Simulation summary

hafnium carbide (HfC) (space group Fm-3m), in the unit cell of NbC / PET-OMat-S (machine-learned potential) / G_VRH: 219.9 GPa / VRH Young's modulus: 543.4 GPa / stiffness matrix element C11: 736.6 GPa / stiffness matrix element C12: 144.8 GPa / stiffness matrix element C44: 180.1 GPa / ν (Hill average): 0.235 [lab value: unstrained HfC (B1 NaCl, Fm-3m): C12 = 114 GPa (298 K); unstrained HfC (Fm-3m): shear modulus = 193 GPa (polycrystal, 298 K, C/Hf 0.967, adjusted to zero porosity), Young's modulus = 424.4 GPa (ceramic, 298 K, sample density 11.94 g/cm3), C11 = 500 GPa, C44 = 180 GPa, Poisson's ratio = 0.17 (298 K, approximate value)]
La3TiAl2O9 (lanthanum titanium aluminum oxide) (space group Cmmm) / DFT (r2SCAN) / distance from Ti to its farthest first-shell neighbor: 1.992 Å
zirconium disilicide (ZrSi2) (space group I4/mmm) / DFT (r2SCAN) / mass per unit volume: 4.980 g/cm³ / average nearest-neighbor distance: 2.656 Å / lattice constant a: 3.269 Å / lattice constant c: 9.198 Å / shortest Zr nearest-neighbor distance: 2.849 Å [lab value: ZrSi2 (C49, Cmcm): density = 4.9 g/cm³ (x-ray)]
Cs2Ge2Br3I3 (space group Cm), -1.2% biaxial strain in the (001) plane / GLLB-SC / hole effective mass m_h* harmonically averaged over directions: 0.062 m0
CdMnSSe (space group R3m) / MACE-MPA-0 (machine-learned potential) (remark: not the ground state) / heat of formation: -0.5 eV/atom
Ni4GeSi3 (space group R3), -3% biaxial strain in the (10-10) plane / PET-OMat-S (machine-learned potential) / average volume per atom: 12 A^3/atom
MnBi2GeTe5 (space group P3m1) / HSE03 / largest atomic spin magnetic moment: 4.453 Bohr magnetons
Al3Y2BN6 (space group Cm) / DFT-PBEsol / average volume per atom: 12 A^3/atom
BaAl2HfO6 (space group P4/mmm) / SevenNet-l3i5 (machine-learned potential) / heat of formation: -2.8 eV/atom
PbYPS (space group P4/mmm), biaxial ε_∥ = -3%, (001) plane / MACE-MPA-0 (machine-learned potential) (remark: without LO-TO splitting) / highest optical phonon frequency at Γ: 219 cm-1
SnSi3C4 (space group P3m1), biaxial ε_∥ = +0.75%, (0001) plane / DFT (LDA) / E_strained − E_unstrained: 1.900 meV atom⁻¹ / mean in-plane stress σ_∥ (positive = tensile): 3.715 GPa
GeSb2SeTe3 (space group Imm2), at 1 GPa / DFT (r2SCAN) / distance from Se to its farthest first-shell neighbor: 2.433 Å / relative volume variation: -3.155 %
Ti3NbN4 (titanium niobium nitride) (space group Pm-3m) / DFT (r2SCAN) / average DOS within approximately ±0.2 eV of the Fermi level: 0.433 states/eV per atom
Ti4NbN5 (titanium niobium nitride) (space group R-3m) / rev-vdW-DF2 / theoretical band gap: 0.0 eV
SnSi7C8 (space group Cm), pressurized to 3 GPa / HSE06@PBE / theoretical smallest valence-to-conduction band gap at the same k-point: 2.607 eV
TiW5N6 (titanium tungsten nitride) (space group C2/m) / PET-OMat-S (machine-learned potential) / G_VRH: 93.96 GPa / VRH Young's modulus: 253.7 GPa / ν (Hill average): 0.350 / isotropic aggregate V_P: 5.487 km s⁻¹ / transverse acoustic velocity v_T in polycrystalline form: 2.636 km s⁻¹ / θ_D from the mean sound velocity: 399.7 K
gallium nitride (GaN) (space group P63/mmc) / DFT (LDA) / hole effective mass m_h* harmonically averaged over directions: 1.550 m0 [lab value: GaN (hexagonal, P63mc): hole mass = 0.6 m_e (298 K)]
W3Ge2Si4 (space group I4/mmm), (001) biaxial strain, ε_∥ = +2.25%, ε_⊥ = 0 / DFT-PBEsol / average nearest-neighbor distance: 2.612 Å / shortest Ge–X distance (X in the first shell): 2.673 Å / distance from Ge to its farthest first-shell neighbor: 2.726 Å
RuCoAl2 (space group P4mm) / DFT-PBE / average volume per atom: 13 A^3/atom
MoSi2C3 (space group P3m1) / PET-OMat-S (machine-learned potential) / wavenumber of the lowest-lying optical phonon at the Brillouin zone centre (negative if imaginary): 57.53 cm-1
HfWO5 (hafnium tungsten oxide) (space group Pmm2), biaxial ε_∥ = -1%, (001) plane / DFT (r2SCAN) / E_strained − E_unstrained: 4.579 meV atom⁻¹ / mean in-plane stress σ_∥ (positive = tensile): -4.923 GPa
Co-Cu compound CoCu (space group Cmmm) / MACE-MPA-0 (machine-learned potential) / average volume per atom: 12 A^3/atom
HgCaOS (space group P63mc) / DFT (r2SCAN) (remark: without LO-TO splitting) / highest optical phonon frequency at Γ: 528 cm-1
Pt3Pd3Si2 (platinum palladium silicide) (space group Pmmm) / PET-OMat-S (machine-learned potential) (remark: without LO-TO splitting) / highest optical phonon frequency at Γ: 240 cm-1
pyrite-type ruthenium dioxide / revPBE / average DOS within approximately ±0.4 eV of the Fermi level: 0.475 states/eV per atom / G_VRH: 146.2 GPa / VRH Young's modulus: 371.6 GPa / stiffness matrix element C11: 447.4 GPa / stiffness matrix element C12: 180.6 GPa / stiffness matrix element C44: 155.5 GPa [lab value: C44 = 144 GPa (cubic Pa-3, Brillouin scattering)]
Ni2AuSb (nickel gold antimonide) (space group Fm-3m) / revPBE / average DOS within approximately ±0.2 eV of the Fermi level: 0.642 states/eV per atom / avg. Fermi velocity v_F: 4.879 10⁵ m/s
MnI2 (space group P-3m1), at 8 GPa / hybrid DFT (HSE06) (remark: not the ground state) / theoretical band gap: 2.2 eV [lab value: MnI2 (P-3m1): band gap = 4.4 eV (film, 1 layer, scanning tunnelling microscopy and spectroscopy)]
GaAlPSb (space group R3m) / DFT-PBEsol / heat of formation: -0.3 eV/atom
B1 sodium hydride, under uniaxial strain of +1.2% in the [001] direction / DFT (LDA) / electron band mass: 0.45 m0
GeSi7 (space group P-43m) / MACE-MPA-0 (machine-learned potential) / wavenumber of the lowest-lying optical phonon at the Brillouin zone centre (negative if imaginary): 130.2 cm-1
Fe-Pt-Ni compound Fe3PtNi2 (space group C2/m), biaxial ε_∥ = +1%, (001) plane / PET-OMat-S (machine-learned potential) / E_strained − E_unstrained: 2.016 meV atom⁻¹ / mean in-plane stress σ_∥ (positive = tensile): 2.635 GPa
In2Ga3P5 (space group R3m) / DFT-PBEsol / heat of formation: -0.3 eV/atom